Simulation summary

1. Pb4Hg2Se3Te3 [Cm, No. 8]: SevenNet-l3i5 (machine-learned potential) wavenumber of the lowest-lying optical phonon at the Brillouin zone centre (negative if imaginary) 14.13 cm⁻¹
2. intermetallic ZrRh2Au [P4/mmm, No. 123], in the unit cell of ZrRh2Cu: PET-OMat-S (machine-learned potential) (remark: without LO-TO splitting) top zone-centre optical mode 234 cm⁻¹
3. monoclinic Cu2SiS3, under biaxial strain of -1.5% in the (001) plane: B3LYP computed VBM–CBM gap 2.79 eV [expt.: unstrained Cu2SiS3 (Cc): band gap = 2.56 eV (powder)]
4. strontium cadmium oxide (Sr2CdO3) [I4/mmm, No. 139]: DFT (PBEsol) (remark: doubtful) m_h* (harmonic average over directions) 1.231 m₀
5. Ag2CdGeS4 [I-42m, No. 121], +2% [100] uniaxial strain, lateral dimensions fixed: HSE06 hybrid DFT computed smallest valence-to-conduction band gap at the same k-point 1.591 eV, E(ε) − E(0) 2.120 meV/atom, uniaxial stress σ (positive in tension) 1.441 GPa [expt.: unstrained Ag2CdGeS4 (Pna21): band gap = 2.32 eV (UV/vis/NIR diffuse reflectance)]
6. NbMo2 [Cmmm], on the lattice of WMo2: AM05 density of states within about 0.2 eV of the Fermi energy 0.512 states/eV per atom
7. intermetallic AgMgBi [C2/m, No. 12]: MACE-MPA-0 (machine-learned potential) cell volume per atom 25.3 Å³ per atom
8. PTO [R3m, No. 160]: DFT (PBEsol) (remark: doubtful: two programs disagree under PBEsol; without LO-TO splitting) top zone-centre optical mode 566 cm⁻¹ [expt.: PbTiO3 (tetragonal perovskite, P4mm): highest zone-centre phonon = 626.8 cm⁻¹ (ceramic, 300 K, unpolarised Raman)]
9. SnSiGe2 [Pm, No. 6], ε_[010] = -1%, uniaxial: r2SCAN meta-GGA (remark: without LO-TO splitting) top zone-centre optical mode 385 cm⁻¹
10. titanium vanadium molybdenum sulfide (TiV2MoS6) [R3, No. 146]: AM05 density of states within about 0.2 eV of the Fermi energy 0.710 states/eV per atom
11. titanium aluminum nitride (Ti2AlN) [P63/mmc, No. 194], under biaxial strain of +1% in the (0001) plane: HSE06 hybrid DFT cell volume per atom 13.1 Å³ per atom
12. Ti6Al2InN3 [C2/m]: r2SCAN meta-GGA density of states within about 0.4 eV of the Fermi energy 0.488 states/eV per atom, highest Γ-point phonon frequency of the simulation cell 614.9 cm⁻¹, Ti2InN–Ti2AlN mixing energy (R-3m endmembers as reference) 4.738 meV/atom
13. Sr3Al2As3P [C2, No. 5]: r2SCAN meta-GGA wavenumber of the lowest-lying optical phonon at the Brillouin zone centre (negative if imaginary) 58.93 cm⁻¹
14. Cd3SnSeTe3 [P4/mmm, No. 123]: HSE06 hybrid DFT cell volume per atom 27.8 Å³ per atom
15. intermetallic NbNi2 [Cmcm, No. 63], under biaxial strain of +0.8% in the (001) plane: HSE06 hybrid DFT (remark: doubtful) E(ε) − E(0) 2.240 meV/atom, average of the two in-plane principal stresses (tension taken as positive) 3.249 GPa
16. 1T-vanadium disulfide, under +2.25% shear between [11-20] and [0001]: HSE06+D3(BJ) wavenumber of the lowest-lying optical phonon at the Brillouin zone centre (negative if imaginary) 205.1 cm⁻¹
17. Cs2TeBr4I2 [I4/mmm]: DFT-LDA cell volume per atom 35.6 Å³ per atom
18. Mg2Hg2Se3Te [R3m], -2% biaxial strain in the (11-20) plane: r2SCAN meta-GGA cell volume per atom 29.0 Å³ per atom
19. zirconium germanate [I-4m2, No. 119]: DFT (PBEsol) incompressibility 180 GPa [expt.: ZrGeO4 (I41/a): bulk modulus = 238 GPa (high-pressure angle-dispersive powder X-ray diffraction)]
20. scandium oxide (Sc2O) [P63mc, No. 186]: LDA (VWN) computed VBM–CBM gap 0.00 eV
21. magnesium thorium nitride (MgThN2) [Pmmn, No. 59]: rVV10+SOC effective mass of electrons 0.30 m₀
22. CdGaSbTe [R3m], +2.25% biaxial strain in the (0001) plane: HSE06 hybrid DFT computed VBM–CBM gap 0.32 eV
23. lead cadmium tin telluride (PbCdSn2Te4) [P2/m, No. 10], ε_[001] = -0.8%, uniaxial: r2SCAN meta-GGA cell volume per atom 31.8 Å³ per atom
24. ZnIn2Te4 [I-4]: PET-OMat-S (machine-learned potential) average κ_L at 300 K 2.752 W/(m·K), κ_L (⊥ c, 300 K) 2.649 W/(m·K), κ_L along the c axis at 300 K 2.959 W/(m·K), average lattice thermal conductivity of the isotopically pure crystal at 300 K 2.782 W/(m·K) [expt.: thermal conductivity = 2.1 W/(m K) (300 K)]
25. Si5C4Ge [I-4]: DFT-LDA (remark: doubtful) effective mass of electrons 0.24 m₀
26. platinum ditelluride [Fd-3m, No. 227]: MS-B86bl cell volume per atom 29.9 Å³ per atom [expt.: PtTe2 (P-3m1): volume = 24.43 Å³/atom (diffraction)]
27. Zr3Ti6CN2 [C2/m, No. 12], +2.4% biaxial strain parallel to (001), zero out-of-plane strain: DFT (PBEsol) density of states within about 0.4 eV of the Fermi energy 0.745 states/eV per atom, E(ε) − E(0) 17.11 meV/atom, average of the two in-plane principal stresses (tension taken as positive) 7.232 GPa
28. In4NPAs2 [I-4, No. 82]: PET-OMat-S (machine-learned potential) polycrystalline shear modulus in the Voigt-Reuss-Hill approximation 30.46 GPa, isotropic Young's modulus in the Voigt–Reuss–Hill (VRH) scheme 78.56 GPa, stiffness matrix element C11 90.38 GPa, stiffness matrix element C12 48.81 GPa, stiffness matrix element C13 48.79 GPa, stiffness matrix element C33 86.33 GPa
29. tin cadmium zinc oxide (SnCd2ZnO4) [Imma, No. 74]: DFT (PBEsol) enthalpy of formation -1.02 eV atom⁻¹
30. intermetallic SrAg2Al3 [P6/mmm, No. 191], in the unit cell of SrPd2Al3: SG4 wavenumber of the lowest-lying optical phonon at the Brillouin zone centre (negative if imaginary) 113.5 cm⁻¹
31. wolframite-type GaTaO4 [P2/c], +2.4% biaxial strain in the (001) plane: MACE-MPA-0+D3(BJ) (machine-learned potential) cell volume per atom 11.1 Å³ per atom
32. La2Si2Te [R-3m]: PET-OMat-S (machine-learned potential) cell volume per atom 26.4 Å³ per atom